Computed values

DFT-HSE06 run on trigonal AlAgSe2 (#156) finished: theoretical VBM–CBM gap = 1.87 eV [expt.: AlAgSe2 (chalcopyrite, I-42d): band gap 2.55 eV]
r²SCAN+rVV10 run on rock-salt PbSe (Fm-3m) finished: theoretical VBM–CBM gap = 0.56 eV [expt.: band gap 0.26 eV (295 K, optical absorption edge)]
DFT-r2SCAN run on triclinic VPbNaO4 (#2) finished: theoretical VBM–CBM gap = 3.32 eV
DFT-r2SCAN run on orthorhombic WNpUB6 (#55) finished: theoretical VBM–CBM gap = 0.00 eV
DFT-HSE06 run on hexagonal LiIO3 finished: theoretical VBM–CBM gap = 5.16 eV [expt.: band gap 4.43 eV (experimental indirect gap at room temperature)]
DFT-HSE06 run on rhombohedral CsSbF6 (#148) finished: theoretical VBM–CBM gap = 7.88 eV
an optimally tuned hybrid with spin-orbit coupling run on wurtzite MgTe finished: theoretical VBM–CBM gap = 3.94 eV [expt.: band gap 3.49 eV (β, wurtzite, direct)]
r²SCAN+rVV10 run on monoclinic ScIBr (#11) finished: theoretical VBM–CBM gap = 0.41 eV
DFT-HSE06 run on Rb2NaScF6 (Fm-3m) finished: theoretical VBM–CBM gap = 9.38 eV
DFT-HSE06 run on scheelite-type MoCaO4 (#88) finished: theoretical VBM–CBM gap = 4.88 eV [expt.: band gap 3.79 eV (tetragonal scheelite, powder, UV-vis diffuse reflectance)]
DFT-HSE06 run on triclinic AcLaCl6 (#2) finished: theoretical VBM–CBM gap = 5.96 eV
r²SCAN+U run on cubic FeCsSiO4 (#216) finished: theoretical VBM–CBM gap = 3.34 eV
DFT-r2SCAN run on monoclinic MgAuC3N3 (#11) finished: theoretical VBM–CBM gap = 2.09 eV
DFT-PBE run on Cs3ZnBr5 (I4/mcm) finished: theoretical VBM–CBM gap = 3.64 eV
DFT-HSE06 run on rhombohedral KBaYB2O6 (#160) finished: theoretical VBM–CBM gap = 5.79 eV
DFT-r2SCAN run on rhombohedral PtTlF6 (#148) finished: theoretical VBM–CBM gap = 0.00 eV
r²SCAN+D4 run on trigonal Si3N2H3Cl11 (#143) finished: theoretical VBM–CBM gap = 3.29 eV
DD-RSH-CAM with spin-orbit coupling run on α-SnSe finished: theoretical VBM–CBM gap = 0.71 eV [expt.: band gap 0.9 eV (Pnma, indirect)]
DFT-r2SCAN run on orthorhombic TiPbGeO5 (#39) finished: theoretical VBM–CBM gap = 2.81 eV
DFT-HSE06 run on monoclinic TaThGaO6 (#8) finished: theoretical VBM–CBM gap = 5.51 eV
DFT-HSE06 run on monoclinic LuTlRb2F6 (#14) finished: theoretical VBM–CBM gap = 6.21 eV
DD-r²SCANH with spin-orbit coupling run on BaMgF4 (Cmc21) finished: theoretical VBM–CBM gap = 12.51 eV [expt.: optical gap 9.5 eV (absorption onset from transmission and excitation spectra)]
r²SCAN+rVV10 run on rhombohedral LiCaAlO6H6 (#146) finished: theoretical VBM–CBM gap = 5.27 eV
DFT-HSE06 run on monoclinic NaBe2BO3F2 (#5) finished: theoretical VBM–CBM gap = 8.15 eV